Calculated properties

| crystal | space group | system | theory | remark | electron effective mass [m_e] | experimental value |
|---|---|---|---|---|---|---|
| Ag2Ge4O9 | Pca21, no. 29 | - | PBEsol | - | 0.32 | - |
| FeCuBr2I2 | P1, no. 1 | +1% biaxial strain in the (001) plane | r²SCAN | doubtful | 5.32 | - |
| rock-salt ZnO | Fm-3m, no. 225 | -1.5% uniaxial strain along [111], other dimensions held | r²SCAN | - | 0.22 | unstrained ZnO (P63mc): electron mass = 0.24 mₑ |
| Ag4SiGeS6 | P1, no. 1 | - | r²SCAN | - | 0.21 | - |